Calculated properties

AuHS (space group Aem2)
functional: r2SCAN+D3(BJ)
volume: 18 Å³ per atom

Mg3RuPd2In3 (space group P-62m)
functional: PET-OMat-S (machine-learned potential)
volume: 19 Å³ per atom

MgPt3 (space group Pm-3m)
functional: DFT-LDA
volume: 15 Å³ per atom
experiment: MgPt3 (P4/mmm): volume = 14.00 Å³/atom (diffraction)

hexagonal YH3O3
functional: DFT-LDA
volume: 8 Å³ per atom
experiment: volume = 8.59 Å³/atom (diffraction)

KZn4P3 (space group R-3m)
functional: r2SCAN+rVV10
volume: 20 Å³ per atom
experiment: volume = 20.19 Å³/atom (200 K, diffraction)

AlGaS2Te (space group Cm)
functional: HSE
volume: 25 Å³ per atom

La2ZnPtO6 (space group R-3)
functional: GGA-PBEsol
volume: 12 Å³ per atom

CaPdGe2 (space group Cmcm)
functional: r²SCAN
volume: 19 Å³ per atom

TaW (space group Fd-3m)
functional: r2SCAN+rVV10
volume: 17 Å³ per atom

Sc6IrAs2 (space group P-62m)
functional: r²SCAN
volume: 20 Å³ per atom

Y2OsNiSi4 (space group Pm)
functional: PET-OMat-S (machine-learned potential)
volume: 17 Å³ per atom

Mo2Se3Te (space group P2/m)
functional: r2SCAN+D3(BJ)
volume: 22 Å³ per atom

Ta3NbCo4P4 (space group Pm)
functional: GGA-PBEsol
volume: 12 Å³ per atom

BaSrPt (space group P3m1)
functional: r2SCAN+D3(BJ)
volume: 41 Å³ per atom

SrCa3Hf4Sb8 (space group R-3m)
functional: PET-OMat-S (machine-learned potential)
volume: 29 Å³ per atom

BaCaAu2In2 (space group C2/m)
functional: r²SCAN
volume: 28 Å³ per atom

Sr4YTe5 (space group I4/m)
functional: PET-OMAD-S (machine-learned potential)
volume: 34 Å³ per atom

ZrSnS4 (space group C2/m)
functional: rVV10
volume: 24 Å³ per atom

TaNb3C5 (space group Cm)
functional: r²SCAN
volume: 12 Å³ per atom

Ta3WN4 (space group C2)
functional: HSE
volume: 11 Å³ per atom

CaMg2AsSb (space group P3m1)
functional: HSE
volume: 26 Å³ per atom

VTaO4 (space group P21/c)
functional: GGA-PBEsol
volume: 11 Å³ per atom

Tl2WCl4Br2 (space group C2/m)
functional: PET-OMat-S (machine-learned potential)
volume: 31 Å³ per atom

La4BiSbAsTe (space group P-1)
functional: GGA-PBEsol
volume: 32 Å³ per atom